Within HSE06+BSE, MgZnS2 (space group P3m1) (pressure: 2 GPa) is found to have a RI at 589 nm (incl. excitons) of 2.417.
Within HSE06+BSE, BN (space group F-43m) (+3.6% uniaxial strain along [111], other dimensions held) is found to have a RI at 589 nm (incl. excitons) of 2.254. In experiments on unstrained BN (zincblende, F-43m), the refractive index is 2.1 (300 K).
B1 zinc oxide (uniaxially strained by +1% along [001], zero transverse strain) was studied in HSE06+BSE, where its RI at 589 nm (incl. excitons) equals 2.253. In experiments on unstrained ZnO (wurtzite, P63mc), the refractive index is 2.029 (300 K, one of two principal indices).
Li2AcAlTeSe2S (space group P1) was studied in HSE06+BSE, where its RI at 589 nm (incl. excitons) equals 2.776.
Sr3ZnO4 (space group I-42m) was studied in HSE06+BSE, where its RI at 589 nm (incl. excitons) equals 2.039.
CaGe4O9 (space group C2) (under biaxial strain of -1% in the (010) plane) was studied in HSE06+BSE, where its RI at 589 nm (incl. excitons) equals 1.877.
MgZnO2 (space group P-3m1) (+1% [0001] uniaxial strain) was studied in HSE06+BSE, where its RI at 589 nm (incl. excitons) equals 1.961.
AlB2N3 (space group Cm) (-1% biaxial strain in the (001) plane) was studied in HSE06+BSE, where its RI at 589 nm (incl. excitons) equals 2.329.
trirutile zinc tantalate (-1.5% [001] uniaxial strain) was studied in HSE06+BSE, where its RI at 589 nm (incl. excitons) equals 2.394.
Within HSE06+BSE, post-perovskite MgGeO3 (space group Cmcm) is found to have a RI at 589 nm (incl. excitons) of 1.928. Experimentally, MgGeO3 (phase not stated) has a refractive index of 1.759 (at 589 nm, greatest principal value).
BaMg2O3 (space group Immm) (under biaxial strain of +0.8% in the (100) plane) was studied in HSE06+BSE, where its RI at 589 nm (incl. excitons) equals 2.017.
KAg2PO3S (space group Cm) was studied in HSE06+BSE, where its RI at 589 nm (incl. excitons) equals 2.279.
Zn4SiGeO8 (space group F-43m) was studied in HSE06+BSE, where its RI at 589 nm (incl. excitons) equals 1.952.
Within HSE06+BSE, TlBiF4 (space group P4/mmm) is found to have a RI at 589 nm (incl. excitons) of 2.078.
Within HSE06+BSE, magnesium metasilicate (MgSiO3) (space group Cmcm) (fixed MgGeO3 cell) is found to have a RI at 589 nm (incl. excitons) of 1.828. In the lab, unstrained MgSiO3 (clinoenstatite) shows a refractive index of 1.66 (at 589 nm, single listed index).
InAl2N3 (space group P-3m1) (+1.6% [11-20] uniaxial strain) was studied in HSE06+BSE, where its RI at 589 nm (incl. excitons) equals 2.521.
Within HSE06+BSE, orthorhombic bismuth metasilicate (space group Cmc21) is found to have a RI at 589 nm (incl. excitons) of 2.296.
Within HSE06+BSE, CN (space group Pnnm) ((010) biaxial strain, ε_∥ = +2.4%, ε_⊥ = 0) is found to have a RI at 589 nm (incl. excitons) of 2.293. As measured, CN (Pbca) has a refractive index of 1.462 (film, at 670 nm, 100 K, two-laser interferometry).
BaSr5Si2O10 (space group Fmm2) (under biaxial strain of -3.6% in the (001) plane) was studied in G0W0+BSE, where its RI at 589 nm (incl. excitons) equals 1.882.
Within HSE06+BSE, Zn2PN3 (space group Cmc21) is found to have a RI at 589 nm (incl. excitons) of 2.350.
Be8SeO7 (space group P3m1) was studied in HSE06+BSE, where its RI at 589 nm (incl. excitons) equals 1.927.
BaHOI (space group P63mc) was studied in HSE06+BSE, where its RI at 589 nm (incl. excitons) equals 2.019.
Within G0W0+BSE, Ba2ZrGeO6 (space group P4/mmm) (fixed Ba2ZrSnO6 cell) is found to have a RI at 589 nm (incl. excitons) of 2.316.
Within HSE06+BSE, SrAl2Se4 (space group I422) (fixed CaAl2Se4 cell) is found to have a RI at 589 nm (incl. excitons) of 2.653.